First-principles data

Ti₂Ta₃Mo₄ (P3̄m1) by r2SCAN → theoretical electronic band gap 0.00 eV
lanthanum silver oxysulfide (LaAgOS) (P4/nmm) by DD-RSH-CAM with spin-orbit coupling → theoretical electronic band gap 2.78 eV
barium magnesium tetrafluoride (BaMgF₄) (Cmc2₁) by HSE06 → theoretical electronic band gap 9.31 eV [measured: optical gap = 9.5 eV (absorption onset from transmission and excitation spectra)]
YGeTe₃ (C2/m) by r²SCAN+rVV10 → theoretical electronic band gap 0.00 eV
HoSeBr (Pmmn) by HSE06 (remark: 4f levels left out) → theoretical electronic band gap 3.20 eV
thallium(I) metavanadate (TlVO₃) (Pbcm) by HSE06 → theoretical electronic band gap 4.03 eV
SmGaTe₂ (P2₁/m) by HSE06 (remark: 4f levels left out) → theoretical electronic band gap 1.26 eV
La₂MgO₄ (Cmce) by DD-RSH-CAM with spin-orbit coupling → theoretical electronic band gap 5.90 eV
LuGG garnet by HSE06 → theoretical electronic band gap 5.21 eV [measured: optical gap = 5.53 eV (295 K, absorption onset)]
Ta₈Os (I4/mmm) by r2SCAN → theoretical electronic band gap 0.00 eV
HoRhO3 (Pnma) by HSE06 (remark: 4f levels left out) → theoretical electronic band gap 2.69 eV
AgCdGaTe₃ (C222₁) by HSE06 → theoretical electronic band gap 1.22 eV
Ag2CdSiTe2Se2 (C2) by G0W0 with spin-orbit coupling → theoretical electronic band gap 1.31 eV
FeZn₂ (Cmcm) by r2SCAN → theoretical electronic band gap 0.00 eV
MgBeSi₂P₄ (I4̄) by DD-r²SCANH → theoretical electronic band gap 2.15 eV
Ba₃OTe₂ (Pnma), start: r²SCAN by GW (G₀W₀@r²SCAN) → theoretical electronic band gap 3.25 eV
Sr₂₄YIr₇O₄₈ (P1̄) by HSE06 → theoretical electronic band gap 0.00 eV
Tm2Te5O13 (P-1) by HSE06 (remark: 4f levels left out) → theoretical electronic band gap 4.16 eV
alpha-germanium(II) sulfide by HSE06 → theoretical electronic band gap 1.71 eV [measured: band gap = 1.8 eV (300 K)]
La₆TeO₁₂ (R3̄) by HSE06 → theoretical electronic band gap 4.58 eV
weberite strontium pyroantimonate, start: r²SCAN by GW (G₀W₀@r²SCAN) → theoretical electronic band gap 4.05 eV [measured: band gap = 3.86 eV (powder, UV-vis diffuse reflectance)]
La₃SbS₆ (P2₁) by DD-RSH-CAM with spin-orbit coupling → theoretical electronic band gap 2.36 eV
Ni21Ga2B6 (Fm-3m) by r2SCAN → theoretical electronic band gap 0.00 eV
antimonselite (antimony(III) selenide) by HSE06 → theoretical electronic band gap 1.41 eV [measured: band gap = 1.15 eV]